gadolinium aluminate perovskite (Pnma) by BLYP → elastic constant C33 340 GPa, elastic constant C44 126 GPa, elastic constant C66 142 GPa
gray arsenic by SCAN → elastic constant C33 20.8 GPa, elastic constant C44 35.8 GPa, elastic constant C66 46.8 GPa; vs measured: C33 = 58.7 GPa (single crystal, ultrasonic pulse echo), C44 = 22.5 GPa (single crystal, ultrasonic pulse echo), C66 = 50 GPa (single crystal, ultrasonic pulse echo)
Bi2Ge3O9 (P6_3/m) by optB88-vdW → elastic constant C33 79.6 GPa, elastic constant C44 27.6 GPa, elastic constant C66 41.9 GPa
tetragonal zircon BVO by r2SCAN+rVV10 → elastic constant C33 293 GPa, elastic constant C44 38.0 GPa, elastic constant C66 8.1 GPa
Bi4Ge3O12 (I-43d) by rev-vdW-DF2 → elastic constant C33 118 GPa, elastic constant C44 40.6 GPa, elastic constant C66 40.6 GPa; vs measured: C44 = 43.6 GPa (single crystal, 298 K)
hcp Ho (P63/mmc) by optB88-vdW → elastic constant C33 89.9 GPa, elastic constant C44 26.4 GPa, elastic constant C66 26.2 GPa; vs measured: C33 = 79.6 GPa (single crystal), C44 = 26.1 GPa (hcp, 300 K)
LaFe4Sb12 (Im-3) by rev-vdW-DF2 → elastic constant C33 197 GPa, elastic constant C44 46.9 GPa, elastic constant C66 46.9 GPa
CoS2 (Pa-3) by rVV10 → elastic constant C33 193 GPa, elastic constant C44 67.1 GPa, elastic constant C66 67.1 GPa
zinc-blende ZnS by r2SCAN+D3 → elastic constant C33 110 GPa, elastic constant C44 50.5 GPa, elastic constant C66 50.5 GPa; vs measured: C44 = 44.3 GPa (zincblende)
scheelite-type CaMoO4 (I41/a) by PBE+U → elastic constant C33 111 GPa, elastic constant C44 30.0 GPa, elastic constant C66 37.0 GPa; vs measured: C33 = 126.5 GPa (tetragonal, single crystal, 298 K), C44 = 36.9 GPa (tetragonal 4/m, single crystal), C66 = 45.58 GPa (tetragonal, single crystal, 298 K)
D024 TiNi3 by optB86b-vdW → elastic constant C33 382 GPa, elastic constant C44 88.7 GPa, elastic constant C66 107 GPa
hafnium tin carbide MAX phase by DFT-PBE → elastic constant C33 238 GPa, elastic constant C44 94.5 GPa, elastic constant C66 90.1 GPa